First-principles data

Al2Re3Si4 in C2 was studied in r²SCAN, where its density of states within about 0.2 eV of the Fermi energy equals 0.279 states/eV per atom.
Within PBEsol, Br6NaRbTe in P312 is found to have a bulk modulus B0 of 9 GPa.
Within HSE06, Cu2GeMgTe4 in I-4 is found to have a ΔEf of -0.39 eV atom⁻¹.
Within HSEsol, AuCu2Zn in I-4m2 is found to have a calculated E_gap of 0.00 eV.
Experimentally, unstrained SiC (P3m1) has a volume of 10.34 Å³/atom (diffraction). Within MEAM (force field), 10H-SiC in P3m1 (+1% biaxial strain in the (10-10) plane) is found to have a volume per atom of 10.5 A^3/atom.
Ir2MgAl in P4/mmm was studied in HSE03, where its density of states within about 0.2 eV of the Fermi energy equals 0.201 states/eV per atom, its mean Fermi speed equals 10.82 10⁵ m/s, its Voigt–Reuss–Hill shear modulus equals 120.1 GPa, its VRH-averaged elastic modulus E equals 299.6 GPa, its elastic stiffness coefficient c11 equals 363.1 GPa and its elastic stiffness coefficient c12 equals 129.3 GPa.
Mo3Nb2Ta in P4/mmm was studied in MS-B86bl, where its calculated E_gap equals 0.00 eV.
Within vdW-DF-C09, H6Hf2Te3Ti in Cm is found to have a density of states within about 0.4 eV of the Fermi energy of 0.191 states/eV per atom.
AgCd2Fe in P4/mmm (biaxially strained by +1% in the (001) plane) was studied in HSE12s (remark: doubtful), where its lowest optical phonon frequency at Γ (imaginary shown as negative) equals 71.43 cm^-1.
Within AFQMC, AlGaInP3 in Cm is found to have a cohesive energy per atom of 3.821 eV atom⁻¹.
Within PBEsol, Ir5Ta3 in Amm2 (pressurized to 6 GPa) is found to have a lowest optical phonon frequency at Γ (imaginary shown as negative) of 90.91 cm^-1.
Within HSE06, CGe4Sn in I-4m2 (pressurized to 2 GPa) is found to have a volume per atom of 20.0 A^3/atom.
Within LDA, Cr2GaC in C2/m is found to have a magnetization M of 0.41 μB/atom.
Within r2SCAN+rVV10, SnPS3 in R-3 is found to have a ΔEf of -0.43 eV atom⁻¹.
Within LDA, NaSe2Tl in P-6m2 is found to have a volume per atom of 26.2 A^3/atom.
Within HSE06, Ca2CuNRh in P4/mmm is found to have a ΔEf of -0.44 eV atom⁻¹.
scheelite GeO4Zr (biaxially strained by -0.8% in the (100) plane) was studied in DD-RSH-CAM, where its calculated E_gap equals 7.26 eV.
Cd4MgS5 in R3m was studied in r²SCAN, where its ΔEf equals -0.99 eV atom⁻¹.
BaC4Sr in P-1 was studied in r2SCAN+D3(BJ)-ATM, where its me* equals 0.53 m0.
Within MACE-MPA-0 (machine-learned potential), SiTiZn2 in P4/mmm (+2% (001) biaxial strain, out-of-plane dimension fixed) is found to have a lowest optical phonon frequency at Γ (imaginary shown as negative) of 126.3 cm^-1.
Li3SSe3Ta in R3m was studied in PBEsol, where its static dielectric constant κ equals 4.2.
Within r²SCAN, CaLi4P2 in R-3m is found to have a volume per atom of 16.5 A^3/atom.
Within r²SCAN, CdHgS4Zn2 in I-4 is found to have a hole eff. mass (directional harmonic avg.) of 0.391 m0.
C4GeSn in P3m1 was studied in LDA, where its volume per atom equals 10.5 A^3/atom.